Ga4SeS3 (space group P3m1, #156), +1.5% biaxial strain in the (0001) plane by PBE+D3(BJ) (remark: without LO-TO splitting) → highest zone-center phonon 340 cm-1
hexagonal Na3Sb (space group P63/mmc), +2% uniaxial strain along [1-100] by vdW-DF-cx (remark: without LO-TO splitting) → highest zone-center phonon 199 cm-1
B2NP (space group Cm, #8) by SevenNet-0+D3(BJ) (machine-learned potential) (remark: without LO-TO splitting) → highest zone-center phonon 1145 cm-1
Na2BiAsSnS6 (space group P3, #143) by MACE-MPA-0 (machine-learned potential) (remark: without LO-TO splitting) → highest zone-center phonon 317 cm-1
HfZr4O10 (space group I4/m, #87), +0.5% biaxial strain in the (100) plane by SevenNet-l3i5 (machine-learned potential) (remark: without LO-TO splitting) → highest zone-center phonon 619 cm-1
HfZr2TiO8 (space group I-42m), -2% biaxial strain in the (110) plane by MACE-MPA-0 (machine-learned potential) (remark: without LO-TO splitting) → highest zone-center phonon 723 cm-1
SnSi3 (space group P3m1), +1.2% uniaxial strain along [1-100] by LDA (remark: without LO-TO splitting) → highest zone-center phonon 467 cm-1
TiN, +2% uniaxial strain along [001] by GFN1-xTB (tight binding) (remark: without LO-TO splitting) → highest zone-center phonon 302 cm-1
half-Heusler TiCoAs, +1.5% shear strain between [001] and [110] by PET-OMAD-S (machine-learned potential) (remark: without LO-TO splitting) → highest zone-center phonon 284 cm-1
ZnO, +2.4% uniaxial strain along [0001], other dimensions held by CHGNet 0.3.0 (machine-learned potential) (remark: without LO-TO splitting) → highest zone-center phonon 449 cm-1 [observed: unstrained ZnO (P63mc): highest zone-centre phonon = 551.7 cm⁻¹ (single crystal, 10 K, inelastic neutron scattering)]
NiSi (space group Pmmn, #59), +1.2% biaxial strain in the (010) plane by LDA (remark: without LO-TO splitting) → highest zone-center phonon 413 cm-1 [observed: NiSi (Pnma): highest zone-centre phonon = 398 cm⁻¹ (film, Raman scattering at room temperature)]
CsBr (space group Fm-3m, #225), on the lattice of CsCl by PBEsol (remark: without LO-TO splitting) → highest zone-center phonon 97 cm-1 [observed: unstrained CsBr (Pm-3m): highest zone-centre phonon = 76.39 cm⁻¹ (measured phonon dispersion)]